Cs2KMoBr6 (cesium potassium molybdenum bromide) in Fm-3m by DFT-HSE06 -> calculated E_g 3.39 eV
intermetallic Hf2ZrIn3, slab cut parallel to the (010) plane, t_film ≈ 13 Å, surface ∥ parent {110}_tet, Ga replacing the outermost In by HSEsol+SOC -> calculated E_g 0.00 eV
Hg2As3Br in C2/c by r2SCAN+D3(BJ) -> calculated E_g 1.18 eV
RbKS (rubidium potassium sulfide) in Pnma, (0 0 1) facet, 9.4 Å slab by N12-SX -> calculated E_g 2.29 eV
Bi4Te2S in C2/m by PBEsol+D3(BJ) -> calculated E_g 0.00 eV
LaPdZn2Si (lanthanum palladium zinc silicide) in Imm2, (0 1 0) facet, 8.6 Å slab by DFT-HSE06 -> calculated E_g 0.00 eV
intermetallic Cu2Ag7 in P-31m by DFT (LDA) -> calculated E_g 0.00 eV
YPtAg2 in I4/mmm, (100) surface, 8.0 Å film by DFT-PBEsol -> calculated E_g 0.00 eV
intermetallic Ta5Ru6Cu in Immm, (0 0 1) facet, 6.6 Å slab by vdW-DF2 -> calculated E_g 0.00 eV
Y2Au2Hg3 in C2/m by MS-PBEl -> calculated E_g 0.00 eV
intermetallic TaWCo6 in Pmm2 by DFT-HSE06 -> calculated E_g 0.00 eV
InNbO4 in P2/c by DFT-r2SCAN -> calculated E_g 3.77 eV
ScBr3 (scandium bromide) in R-3, two-dimensional crystal, number of layers: 2 by HSE06+D3 -> calculated E_g 4.45 eV [experimental value: bulk ScBr3 (R-3): optical gap 3.5 eV (p to d band edge, approximate, optical absorption)]
Al2MoO6 in P42/mnm, (100) surface, 9.0 Å film by optB86b-vdW -> calculated E_g 0.74 eV
SnTe2 in R-3m, sheet, 1 layer by HSE06+D3(BJ) -> calculated E_g 0.00 eV
orthorhombic perovskite CaTiO3, (0 0 1) facet, 10.7 Å slab by HSEsol -> calculated E_g 4.18 eV [experimental value: bulk CaTiO3 (orthorhombic perovskite, Pnma): band gap 3.5 eV]
Fe2Ni3 in C2/m by DFT-r2SCAN -> calculated E_g 0.00 eV
Ag3GaAl2 in Pmmn, (010) surface, 13.1 Å film by DFT-PBEsol -> calculated E_g 0.00 eV
intermetallic Ru4Rh3Ni in P-6m2, (11-20) facet, 4.0 Å slab by DFT-HSE06 -> calculated E_g 0.00 eV
CoGe2 (cobalt germanide), slab cut parallel to the (100) plane, approximately 7 Å thick by HISS+SOC -> calculated E_g 0.00 eV
Ba2SrReO6 (barium strontium rhenium oxide) in C2/m by DFT-HSE06 -> calculated E_g 0.00 eV
Nb2PdS4 (niobium palladium sulfide) in P-1 by DFT-PBEsol -> calculated E_g 0.00 eV
intermetallic MgPd6Ga8, slab cut parallel to the (10-11) plane, ≈12-Å-thick layer with the outermost Ga substituted by In, indices in the ordered crystal's lattice basis by DFT-HSE06 -> calculated E_g 0.00 eV
Sc5GeTe5 in C2/m, (1 0 0) facet, 6.0 Å slab by HISS -> calculated E_g 0.00 eV
YScInAl in F-43m, (110) surface, 10.0 Å film by DFT-HSE06 -> calculated E_g 0.00 eV
PdPt3Ge2 in Pmc21, (110) surface, 9.9 Å film by HISS -> calculated E_g 0.00 eV
Pd2AsTe in P-6m2, (11-20) facet, 9.9 Å slab by HSEsol -> calculated E_g 0.00 eV
BeAs2 (beryllium arsenide) in P21/c by MS2 -> calculated E_g 1.12 eV
LaPd2SbP in P4/nmm by MS-B86bl -> calculated E_g 0.00 eV
Rb2Au2SeTe in Amm2, (0 1 0) facet, 3.5 Å slab by DFT-r2SCAN (remark: doubtful: the cells may differ in a second way, such as a distortion that only some of them made, so their differences needn't come from the stated change) -> calculated E_g 1.95 eV
intermetallic RhPt2Zn in R-3m by r2SCAN+D3(BJ) -> calculated E_g 0.00 eV
Ti4SiBi2, slab cut parallel to the (101) plane, around 9 Å in thickness, indices relative to the ordered structure's axes by DFT-HSE06 -> calculated E_g 0.00 eV